revPBE predicts that Yb2CdS4 (space group Fd-3m) (remark: in its own antiferromagnetic order) has a net moment of 0.00 μB/atom.

vdW-DF2 gives B19 TiPd (space group Pmma, No. 51) an energy of formation of -0.49 eV/atom.

HSEsol gives Cu2MgSiS4 (space group Pmn21) an energy of formation of -0.88 eV/atom.

r2SCAN+rVV10 gives C40 VSi2 (space group P6422) a spin moment of V of 0.17 μB.

Experiment gives Zn2SiO4 (R-3) a formation enthalpy of -1636.7 kJ/mol (298 K). r2SCAN+D4 gives willemite (zinc silicate) an energy of formation of -2.29 eV/atom.

r2SCANh predicts that PbBiO2Cl (space group Cmcm, No. 63) has an energy of formation of -1.41 eV/atom.

As measured, CaTa2O6 (Pnma) has a = 11.068, b = 7.505, c = 5.378 Å (diffraction, on the paper's own axes). HSEsol gives orthorhombic calcium metatantalate a lattice constant a of 11.014 Å, a lattice constant b of 7.455 Å and a lattice constant c of 5.324 Å.

When PbS (Fm-3m) is measured, the shear modulus is 34.3 GPa (isotropic-solid value), the Young's modulus is 84 GPa (cubic, 293 K, polycrystal average from single-crystal data), the Poisson's ratio is 0.28 (300 K, ultrasonic pulse-echo), the C11 is 127 GPa (galena, single crystal, 298 K) and the C12 is 29.8 GPa (cubic). optB86b-vdW gives galena (PbS) (space group Fm-3m) an isotropic shear modulus of 31.8 GPa, an isotropic Young's modulus of 80.7 GPa, an isotropic Poisson's ratio of 0.267, an elastic constant C11 of 143 GPa, an elastic constant C12 of 15.0 GPa and an elastic constant C13 of 15.0 GPa.

Experiment gives LiMgVO4 (Cmcm) a band gap of 3.43 eV (powder, UV-Vis diffuse reflectance). r2SCANh predicts that LiMgVO4 (space group Cmcm, No. 63) has a calculated least direct gap of 4.94 eV.

r2SCAN0 gives hexagonal Pd2Ge (space group P-62m, No. 189) an energy of formation of -0.69 eV/atom.

Experiment gives Fe2Ge3 (P-4c2) a = 5.585, c = 8.94 Å. r2SCANh gives Fe2Ge3 (space group P-4c2, No. 116) a lattice constant a of 5.636 Å and a lattice constant c of 9.073 Å.

r2SCAN+rVV10 predicts that LaCoGe3 (space group I4mm, No. 107) has a net moment of 0.00 μB/atom.

Experimentally, RbBi2 (Fd-3m) has a = 9.609 Å (C15). r2SCANh predicts that Laves phase RbBi2 has a lattice constant a of 9.636 Å.

vdW-DF3-opt2 gives Be2C (space group Fm-3m) an elastic constant C33 of 579 GPa, an elastic constant C44 of 210 GPa and an elastic constant C66 of 210 GPa.

In experiments on GaBr3 (P21/c), the volume is 32.76 Å³/atom (diffraction). revPBE+D3 predicts that gallium tribromide (GaBr3) (space group P21/c, No. 14) has a volume of 31.8 Å³/atom.

Experiment gives ScCl3 (R-3) a = 6.378, c = 17.79 Å (293 K, diffraction). vdW-DF3-opt2 predicts that scandium chloride (ScCl3) (space group R-3, No. 148) has a lattice constant a of 6.323 Å and a lattice constant c of 17.444 Å.

r2SCAN-L gives bismuth tellurochloride (BiTeCl) (space group P63mc, No. 186) a volume of 34.6 Å³/atom.

HSE predicts that vacancy-ordered double perovskite cesium hexabromostannate has a calculated least direct gap of 2.71 eV.

r2SCAN0 predicts that C15 HfZn2 has an energy of formation of -0.30 eV/atom.

When V2GeC (P63/mmc) is measured, a = 3, c = 12.25 Å (MAX phase). r²SCAN predicts that MAX-phase V2GeC has a lattice constant a of 3.001 Å and a lattice constant c of 12.031 Å.

In the lab, LiEuPSe4 (Ama2) shows a = 10.559, b = 10.415, c = 6.492 Å (crystal structure refinement, on the paper's own axes). B3LYP predicts that LiEuPSe4 (space group Ama2, No. 40) has a lattice constant a of 9.540 Å, a lattice constant b of 10.306 Å and a lattice constant c of 8.592 Å.

Experimentally, Fe3O4 (Fd-3m) has an ordered moment of 3.82 μB (for Fe, A site, polarized neutron diffraction). optB86b-vdW gives magnetite (ferroferric oxide) a spin moment of Fe of 3.37 μB.

As measured, NiS (P63/mmc) has a band gap of 0.15 eV (hexagonal NiAs-type, low-temperature phase, single crystal, optical reflectivity). HSE predicts that alpha-NiS (space group P63/mmc) has a calculated band gap of 2.17 eV.

In experiments on Fe2O3 (R-3c), the C33 is 299.2 GPa (single crystal, 298 K, ultrasonic), the C44 is 85.69 GPa (hematite, single crystal, 298 K) and the C66 is 93.5 GPa (hematite, single crystal). revPBE predicts that α-iron(III) oxide has an elastic constant C33 of 250 GPa, an elastic constant C44 of 55.4 GPa and an elastic constant C66 of 70.2 GPa.